AgCuIn2Te4 [I-4], at 4 GPa by r²SCAN (remark: without LO-TO splitting) -> highest zone-center phonon 193 cm⁻¹
PdGa5 [P-62m] by GGA-PBEsol -> lowest optical phonon at the zone centre (negative if imaginary) 47.95 cm⁻¹
SrCaMgPBi [Cmc21] by GGA-PBEsol (remark: doubtful) -> mean electronic relative permittivity 10.62, long-wavelength refractive index (mean over directions) 3.260
Cs3RbPb4I12 [Pm] by MACE-MPA-0 (machine-learned potential) -> bulk modulus 10 GPa
La2AlTe [P4/mmm], same cell size and shape as La2GaTe by GGA-PBEsol -> density of states within about 0.2 eV of the Fermi level 0.780 states/eV per atom, mean Fermi velocity 3.141 10⁵ m/s, Drude plasma energy (mean over directions) 3.202 eV, Drude plasma energy (in the basal plane) 3.022 eV, Drude plasma energy (along c) 3.535 eV, resistivity times mean free path, ρλ (mean over directions) 20.36 10⁻¹⁶ Ω m²
Ti2CuPtGa2 [P-6m2] by r2SCAN+SOC -> density of states within about 0.2 eV of the Fermi level 0.744 states/eV per atom
Hf2TaS2Se4 [P3m1] by vdW-DF-cx -> density of states within about 0.2 eV of the Fermi level 0.298 states/eV per atom
Sc2SbTe [R3m] by HSE -> density of states within about 0.2 eV of the Fermi level 0.581 states/eV per atom, mean Fermi velocity 3.453 10⁵ m/s
Y2AlN3 [Immm], +1.6% biaxial strain in the (010) plane by r2SCAN+D3(BJ)-ATM -> lowest optical phonon at the zone centre (negative if imaginary) -284.2 cm⁻¹, mean electronic relative permittivity 7.682, long-wavelength refractive index (mean over directions) 2.772
M'-type gadolinium tantalate, under biaxial strain of +1% in the (001) plane by PBEsol+SOC -> magnetic moment 1.2 μB per atom; vs experiment: unstrained GdTaO4 (C2/c): saturation moment per atom 1.147 μB (powder, saturating magnetisation at 2 K and 9 T)
Zn3CdSe4 [P-43m] by r²SCAN -> calculated band gap 1.6 eV; vs experiment: Zn3CdSe4 (alloy, F-43m): band gap 2.46 eV (film, 15 K, photoluminescence)
Mg2Al5In [C222] by r²SCAN -> density of states within about 0.4 eV of the Fermi level 0.361 states/eV per atom, highest zone-centre vibration of the computed cell 303.2 cm⁻¹, energy of mixing from MgIn3 and MgAl3 in the I4/mmm structure 43.52 meV/atom